Calculated properties

Task: estimate the r2SCAN result for the (0001) surface of C40 VSi2 (P6422) (4.2 Å film).
Answer: calculated band gap 0.00 eV
As measured, bulk VSi2 (P6222) has a band gap of 0 eV (a metal, no gap).

Task: estimate the PBE result for neutral V_P (next to 3 Ga and 1 P) in AlGa₂P₃ (P1̄) (24-atom simulation cell).
Answer: mean outward shift of the defect site's first shell of neighbours -0.102 Å and largest shift of a host atom 0.370 Å

Q: What does PBEsol give for the (110) surface of B2 ScRu (Pm-3m) (6.7 Å film)?
A: The density of states within about 0.2 eV of the Fermi level is 1.173 states/eV per atom.

Q: What does PBE give for vanadium monocarbide (VC) (Immm)?
A: The lattice constant a is 2.942 Å, the lattice constant b is 2.939 Å, the lattice constant c is 4.156 Å, the density is 5.818 g/cm³, the mean distance to the nearest neighbour is 2.078 Å and the mean distance from V to its 6 nearest neighbours is 2.079 Å.
Measurements on VC (Fm-3m) find a density of 5.77 g/cm³ (specific gravity).

Q: What does PBEsol give for Ti substituting for V in Na3VO4 (I-42m) (1 in 4)?
A: The net spin moment of the cell is 1 μB and the largest spin moment on one atom is 0.188 μB.

Q: What does r2SCAN give for YLuZn17 (R3m)?
A: The volume is 15.4 Å³ per atom.

Q: What does PBE give for NiCoV₂Si₂ (P4̄m2)?
A: The largest spin moment on one atom is 0.284 μB.

Task: estimate the MS2 result for Ni₂PtCoSi₄ (Pm).
Answer: density of states within about 0.4 eV of the Fermi level 0.279 states/eV per atom

Q: What does PBEsol give for the (112̄0) face of Ge₂Si (P3m1) (slab thickness 5.9 Å, H-passivated)?
A: The ionization energy is 4.64 eV.

Q: What does LDA give for the (100) face of orthorhombic nickel germanide (Pnma) (film thickness 7.9 Å)?
A: The density of states within about 0.2 eV of the Fermi level is 0.548 states/eV per atom.

Q: What does HSE03 give for the (112̄0) face of Mg₃HgS₃Se (P3m1) (film thickness 10.3 Å)?
A: The ionization energy is 6.37 eV.

Task: estimate the PBEsol result for P_O in titania-II (Pbcn) (substitution level 1/16).
Answer: calculated widest gap near the Fermi level 0.932 eV and calculated gap between filled and empty levels 0.024 eV
When TiO2 (Pbcn) is measured, the optical gap is 3.18 eV (nanostructure, roughly, taken as an indirect gap, at an unstated temperature, by EELS and diffuse reflectance, on a nanocrystalline powder).

Q: What does PBEsol give for the (100) face of ε-SnAg₃ (Pmmn) (film thickness 4.8 Å)?
A: The work function is 4.42 eV.

Task: estimate the LDA result for ZrCdS₃ (R3̄c).
Answer: volume 21.4 Å³ per atom

Task: estimate the r2SCAN+rVV10 result for a two-dimensional crystal of 1T-hafnium diselenide (thickness of 3 layers).
Answer: ionization energy 5.79 eV

Q: What does PBE give for In_Pb in A15 PbNb₃ (12.5% In-doped) (remark: doubtful)?
A: The density of states within about 0.4 eV of the Fermi level is 1.103 states/eV per atom.

Task: estimate the PBEsol result for the (001) surface of FeCo5 (P2/m) (18.1 Å film).
Answer: density of states within about 0.2 eV of the Fermi level 1.007 states/eV per atom, spin polarisation near the Fermi level -67.45 % and largest spin moment on one atom 2.512 μB

Q: What does PBE give for Al_Be in α-quartz beryllium fluoride (P3₁21) (substitution level 1/9)?
A: The net spin moment of the cell is 1 μB and the largest spin moment on one atom is 0.091 μB.

Q: What does PBEsol give for Al₂Ga₂InAs₅ (R3m)?
A: The formation energy is -0.32 eV per atom.

Task: estimate the HSE06@PBE result for the (112̄0) face of B₂NP (R3m) (film thickness 8.7 Å).
Answer: calculated smallest direct gap 1.874 eV

Task: estimate the PBE+D3(BJ) result for neutral V_Te (site 9 of 9) in BiSbTe₃ (P1) (30-atom simulation cell).
Answer: mean outward shift of the defect site's first shell of neighbours -0.180 Å and largest shift of a host atom 0.392 Å

Q: What does MS2 give for a two-dimensional crystal of SnSb₂Te₄ (R3̄m) (thickness of 2 layers)?
A: The electron affinity is 4.37 eV.

Q: What does r2SCAN give for neutral V_O (site 2 of 4) in W₂GaCuO₈ (P2) (vs. pure elements, 24 atoms/cell) (remark: doubtful: it includes the strain energy of another functional's geometry)?
A: The formation energy is 5.03 eV.

Q: What does PBE give for the (001) face of Ta₂HfC₃ (Immm) (film thickness 9.6 Å)?
A: The mean distance to the nearest neighbour is 2.212 Å, the distance between the film's outermost nuclei is 8.090 Å and the shortest distance between two atoms is 2.127 Å.

Q: What does LDA give for a two-dimensional crystal of WSSe (P3̄m1) (thickness of 4 layers)?
A: The ionization energy is 4.77 eV.

Task: estimate the PBEsol result for the (112̄0) face of InCuSTe (R3m) (film thickness 6.3 Å).
Answer: electron affinity 4.74 eV

Task: estimate the PBE result for I_S in a sheet of GeSSe (substitution level 1/12).
Answer: calculated gap between filled and empty levels 0.000 eV

Q: What does r2SCAN give for TaNbW12 (Cmmm) (remark: doubtful: the average over energy may be far from the value at the Fermi level itself, and can even change the other way)?
A: The density of states within about 0.4 eV of the Fermi level is 0.411 states/eV per atom.

Q: What does HSE06 give for P_O (site 3 of 3) in chromium(VI) oxide (CrO₃) (Ama2) (16.7% P-doped, under -1.2% (001) epitaxial strain)?
A: The net spin moment of the cell is 5 μB and the largest spin moment on one atom is 2.175 μB.

Q: What does LDA give for the (001) face of cadmium selenide (CdSe) (Fm3̄m) (film thickness 17.2 Å) (remark: doubtful: it includes the strain energy of another functional's geometry)?
A: The surface energy is 0.44 J/m².

Q: What does r2SCAN give for SnSi₂ (I4̄m2)?
A: The formation energy is 0.15 eV per atom.

Task: estimate the PBEsol result for a neutral H interstitial in TiVO4 (Cmmm) (24-atom cell).
Answer: largest shift of a host atom 0.394 Å